Simulation summary

[DFT-r2SCAN] Cs₃RbPd₂Te₄ in C2, monoclinic, under 1 GPa pressure: lowest optical phonon at the zone centre (negative if imaginary) = 36.39 cm⁻¹
[DFT-r2SCAN] In3AlPNSb2 in Pm: volume = 25.0 Å³ per atom
[optB88-vdW] CaRhSi₃ in I4mm, tetragonal, with the lattice vectors of CaRhGe₃: density of states within about 0.2 eV of the Fermi level = 0.394 states/eV per atom
[DFT-r2SCAN] LiRhS₂ in P3̄m1, trigonal, +4.5% shear deformation between [0001] and [11̄00]: static permittivity = 17.3
[PET-OMAD-S (machine-learned potential)] TiTa₄ in R3̄m, rhombohedral, -2.4% (0001) biaxial strain: energy relative to the unstrained cell = 9.766 meV/atom, mean in-plane stress, positive in tension = -3.927 GPa
[DFT-PBEsol] Y₃Ag₂Al in P4/mmm, tetragonal: energy of formation = -0.38 eV per atom
[DFT-HSE06] CaPd2Sn in R-3m, +1.5% uniaxial strain along [1-100]: calculated band gap = 0.00 eV
[LDA (VWN)] BaSrGe₄P₄ in P2/m, monoclinic (remark: doubtful: it includes the strain energy of another functional's geometry): energy of mixing from SrGe2P2 and BaGe2P2 in the R-3m structure = 2.918 meV/atom
[SevenNet-0 (machine-learned potential)] RbNa₂TeF in P4/mmm, tetragonal (remark: without LO-TO splitting): top optical phonon = 235 cm⁻¹
[DFT-PBEsol] Ti4LiCu in Cmmm: bulk modulus = 99 GPa
[rVV10] SnO in Pca2₁, orthorhombic, under 2 GPa pressure: volume = 18.5 Å³ per atom [experimental value: SnO (P4/nmm) at ambient pressure: volume = 17.48 Å³/atom (diffraction)]
[DFT-r2SCAN] Mg₂In₂I₃BrCl₂ in Fmmm, orthorhombic: volume = 31.8 Å³ per atom
[B1WC] GeS₂ in P3₁21, trigonal: calculated band gap = 3.01 eV [experimental value: GeS2 (amorphous): optical gap = 3.07 eV (298 K, Tauc gap)]
[rVV10] HfVPtS₆ in P3m1, trigonal: largest spin moment on one atom = 1.177 μB
[DFT-HSE06] CuAlSnSe₄ in I4̄, tetragonal: lattice constant a = 5.661 Å, lattice constant c = 11.11 Å, density = 4.901 g/cm³, mean distance to the nearest neighbour = 2.435 Å, shortest distance from Al to its first shell of neighbours = 2.406 Å, longest distance from Al to its first shell of neighbours = 2.406 Å
[DFT-r2SCAN] BaWAs₃ in C2/m, monoclinic, under 4.5 GPa pressure (remark: without LO-TO splitting): top optical phonon = 306 cm⁻¹